Simulation summary

crystal  space group  system  functional  remark  result  experiment
NbRh  P4/mmm  (110)-oriented surface, 10.0 Å thick film  DFT (PBEsol)  -  near-Fermi-level density of states (DOS, window half-width ≈ 0.2 eV) 0.988 states/eV per atom  -
BaIn4  -  (100) film, about 7 Å thick  DFT (PBEsol)  -  theoretical bandgap 0.00 eV  -
CoCuTe4  P2_1/c  (001)-oriented surface, 12.7 Å thick film  DFT (PBE)  -  theoretical bandgap 0.00 eV  -
WTe2  R3m  sheet, 4 layers  DFT-LDA  -  theoretical Eg^dir 0.794 eV  -
Nb2Mo2Se5S  Pm  -  GFN1-xTB (tight binding)  -  average volume per atom 18.8 Å^3/atom  -
karrooite (MgTi2O5)  Cmcm  -  SevenNet-l3i5+D3(BJ) (machine-learned potential)  -  average volume per atom 11.5 Å^3/atom  volume 11.37 Å³/atom (diffraction)
NaGaSi2O6  C2/c  -  DFT (PBEsol)  -  E_form -2.55 eV per atom  -
Ti2CN  P4/mmm  -  r2SCAN meta-GGA  -  near-Fermi-level density of states (DOS, window half-width ≈ 0.2 eV) 0.296 states/eV per atom; avg. Fermi velocity vF 6.387 10⁵ m/s  -
AlGa2Nb3N8  Pm  -  SevenNet-l3i5 (machine-learned potential)  -  average volume per atom 14.1 Å^3/atom  -
ZrNbC2  R-3m  (11-20)-oriented surface, 4.8 Å thick film  DFT (PBEsol)  -  γ_surf 3.55 J/m2  -
InGaS2  -  2D sheet  r2SCAN meta-GGA  -  conduction-band effective mass 0.24 m_0  -
GeCrTe3  -  neutral tellurium-on-chromium antisite in a sheet, relative to the pure elements, supercell of 30 atoms  PET-OMat-S (machine-learned potential)  -  defect formation energy 1.15 eV  -
Pb6S5Se  C2/m  -  r2SCAN meta-GGA  doubtful: it includes the strain energy of another functional's geometry  E_form -0.69 eV per atom  -
NiCu  C2/m  (110)-oriented surface, 4.7 Å thick film  DFT (PBEsol)  -  mean nearest-neighbor separation 2.373 Å; vertical distance between the film's topmost and bottommost nuclei 3.773 Å; smallest interatomic separation 2.337 Å  -
Ti6GaAl5  C2/m  -  PET-MAD-S 1.6 (machine-learned potential)  without LO-TO splitting  highest optical phonon frequency at Γ 342 cm-1  -
ScAlN2  Pna2_1  -  r2SCAN+rVV10  -  E_form -1.79 eV per atom  -
rock-salt CsI  -  (110)-oriented surface, 10.8 Å thick film  HSE06@PBE  -  theoretical bandgap 4.47 eV  bulk CsI (phase not stated): band gap 6.2 eV (Tl-activated, approximate)
AuCuSn2  P312  (11-20)-oriented surface, 11.0 Å thick film  DFT (PBEsol)  -  work function φ 4.35 eV  -
TaS2  -  As substituting for S in a sheet, under +1% of biaxial strain in its plane, 1 in 24  DFT (PBE)  -  work function φ 5.91 eV  -
corundum-type In2O3  -  (0001)-oriented surface, 9.7 Å thick film  HSE06@PBE  -  valence band maximum below the vacuum level 7.73 eV  In2O3 (Ia-3): ionisation energy 8.15 eV
Li2Sn5  P4/mbm  (100)-oriented surface, 5.1 Å thick film  vdW-DF-cx  -  γ_surf 0.65 J/m2  -
InGa2As3  Imm2  (100)-oriented surface, 6.1 Å thick film  DFT (PBE)  doubtful: it includes the strain energy of another functional's geometry  γ_surf 0.52 J/m2  -
YTh3  Pm-3m  (111)-oriented surface, 5.7 Å thick film  r2SCAN+D3(BJ)  -  theoretical bandgap 0.00 eV  -
layered hexagonal AlN  P63/mmc  (11-20) surface, 8.3 Å film  DFT-LDA  -  theoretical bandgap 2.09 eV  bulk AlN (2H, P63mc): band gap 6.2 eV (300 K)
PdNiSi4  R-3m  neutral vacancy on the nickel sublattice, relative to the pure elements, supercell of 24 atoms  DFT (PBEsol)  -  defect formation energy 2.34 eV  -
Ni  Fm-3m  (110)-oriented surface, 3.7 Å thick film  DFT (PBE)  -  total magnetic moment per atom 0.76 μB per atom  -
θ-Al2Cu  I4/mcm  (101) surface, 9.4 Å film  optB88-vdW  -  near-Fermi-level density of states (DOS, window half-width ≈ 0.2 eV) 0.400 states/eV per atom  -
B3PAs2  Imm2  -  DFT (PBEsol)  -  theoretical widest gap in the density of states around EF 1.006 eV; theoretical energy of the lowest unoccupied state relative to the highest occupied state 1.006 eV  -
In5As2Sb3  R3m  (11-20)-oriented surface, 4.5 Å thick film  DFT (PBEsol)  -  EA 3.73 eV  -
cristobalite-type BPO4  -  silicon-for-phosphorus substitution, 1 out of 5  r2SCAN meta-GGA  -  total magnetic moment per cell 1 Bohr magnetons; largest single-site spin moment (m_max) 0.182 Bohr magnetons  -
AgBiS2  R-3m  (11-20)-oriented surface, 4.1 Å thick film  PBEsol+D3(BJ)  -  valence band maximum below the vacuum level 5.36 eV  -
MgTa2O6  P42/mnm  (001) surface, 18.4 Å film  RPBE  -  theoretical bandgap 2.77 eV  bulk MgTa2O6 (P42/mnm): band gap 4.28 eV (absorption edge in optical transmission)